GFN1-xTB (tight binding) gives Mo4SSe6Te [#6] (remark: doubtful: it relaxed to a cell whose proportions differ from the given one's by over 8%) a calculated lowest direct band-gap energy E_dir of 1.046 eV.
HSE06@PBE gives Y3GaN4 [#156] a calculated lowest direct band-gap energy E_dir of 2.054 eV.
PBE0 gives TiHf3O8 [#12] a calculated lowest direct band-gap energy E_dir of 4.817 eV.
PBE gives BaPbTi2O6 [P4/mmm] a calculated lowest direct band-gap energy E_dir of 1.895 eV.
GW (G₀W₀@LDA) predicts that ZnO has a calculated lowest direct band-gap energy E_dir of 2.428 eV. Experimentally, it has a band gap of 3.37 eV (wurtzite, bulk).
LAK gives MoCrO6 [#38] ((001) in-plane biaxial strain of -1.5%) a calculated lowest direct band-gap energy E_dir of 2.203 eV.
r2SCAN0 gives KPb2PCl2 [#187] a calculated lowest direct band-gap energy E_dir of 1.750 eV.
HSE06@PBE gives HfSe2 [P42/nmc] a calculated lowest direct band-gap energy E_dir of 1.065 eV. In the lab, HfSe2 (1T, P-3m1) shows a smallest direct gap of 2.02 eV (reflectivity).